Simulation summary

| formula | space group | system | method | remark | net spin moment [μ_B/atom] | expt. |
|---|---|---|---|---|---|---|
| Co₂Fe₃Pd₅ | No. 12 | -0.8% biaxial strain in the (100) plane | PBE | - | 1.44 | - |
| FeSe | No. 67 | - | LAK | - | 0.00 | - |
| CrI₂ | No. 4 | +4.5% biaxial strain in the (010) plane | SCAN | - | 0.00 | - |
| CrSb | No. 216 | at 10 GPa | r²SCAN | - | 1.50 | - |
| As₂CaCoNi | No. 119 | +2% biaxial strain in the (110) plane | LDA | - | 0.11 | - |
| MoS₃TeTi | No. 156 | - | PBEsol | - | 0.05 | - |
| Ba₂O₆RuTa | No. 123 | - | HSE06 | - | 0.11 | - |
| ScMnPt | Amm2 | - | PBE | - | 0.00 | - |
| Br₂Ni | - | 2D sheet | PBE | - | 0.67 | - |
| FeMnNi₅Pd | No. 123 | - | PBEsol | - | 1.20 | - |
| NiO₅Sc₂Sr | No. 140 | - | r²SCAN | - | 0.22 | - |
| ilmenite-type GeMnO₃ | - | -2% uniaxial strain along [0001] | PBE | - | 0.00 | - |
| Cl₂Fe | - | 2D sheet | rVV10 | - | 1.33 | - |
| MnNiP | No. 62 | - | PBEsol | - | 0.64 | - |
| CoCrFeSi | No. 216 | at 5 GPa | LDA | - | 0.47 | CoCrFeSi (alloy, Fm-3m) at ambient pressure: saturation moment per atom 0.705 μB (saturation magnetization) |
| Ni₆Pd | No. 71 | +1.6% biaxial strain in the (010) plane, other dimensions held | PBEsol | - | 0.60 | - |
| Sr4VTaO8 | Cmmm | - | PBE+U | - | 0.00 | - |
| Fe2Co3Pt7Cu2 | P4mm | - | PBEsol | - | 0.98 | - |
| RbK5Cr2O7 | Pc | - | r²SCAN | - | 0.00 | - |
| MnPtSb | No. 215 | - | WC | - | 1.30 | MnPtSb (half-Heusler, MgAgAs-type C1b, F-43m): saturation moment per atom 1.373 μB (single crystal, 2 K, SQUID-VSM magnetometry) |
| α-CoO₄S | - | at 4.5 GPa | r²SCAN | - | 0.50 | - |
| EuSi₂ | No. 213 | - | PBEsol | - | 2.32 | - |
| RhSbCo2O6 | R3 | - | r²SCAN | - | 0.00 | - |
| CdMnS2 | P-3m1 | - | r²SCAN | not the ground state | 1.25 | - |